Sn4H8N2S2 (C2/c) by rVV10 (remark: without LO-TO splitting) => top zone-centre optical mode 1840 1/cm
Ag2Pd5Se (No. 107) by r2SCAN meta-GGA (remark: without LO-TO splitting) => top zone-centre optical mode 232 1/cm
Bi2CaGeO6 (No. 146) by SevenNet-0 (machine-learned potential) (remark: without LO-TO splitting) => top zone-centre optical mode 605 1/cm
C16H8Br2N2O2 (No. 14) by HSE06+D3 (remark: without LO-TO splitting) => top zone-centre optical mode 3509 1/cm; vs measured: highest zone-centre phonon = 3283 cm⁻¹ (powder, infrared absorption in KBr)
Pb6S2SeTe3 (No. 12) by SevenNet-0 (machine-learned potential) (remark: without LO-TO splitting) => top zone-centre optical mode 145 1/cm
HgAg2Br2I2 (No. 1) by GGA-PBEsol (remark: without LO-TO splitting) => top zone-centre optical mode 147 1/cm
double perovskite NbLa2LiO6 by SevenNet-0 (machine-learned potential) (remark: without LO-TO splitting) => top zone-centre optical mode 670 1/cm
Mn6C (P-31m) by GGA-PBEsol (remark: without LO-TO splitting) => top zone-centre optical mode 762 1/cm
Pt8Al (I4/mmm) by MEAM (force field) (remark: without LO-TO splitting) => top zone-centre optical mode 310 1/cm
RuCsO3 (No. 166) by SevenNet-l3i5 (machine-learned potential) (remark: without LO-TO splitting) => top zone-centre optical mode 592 1/cm
TaNiSr2O6 (No. 225) by GGA-PBEsol (remark: without LO-TO splitting) => top zone-centre optical mode 832 1/cm
C7H12Cl6N6O6 (No. 5) by rVV10 (remark: without LO-TO splitting) => top zone-centre optical mode 3595 1/cm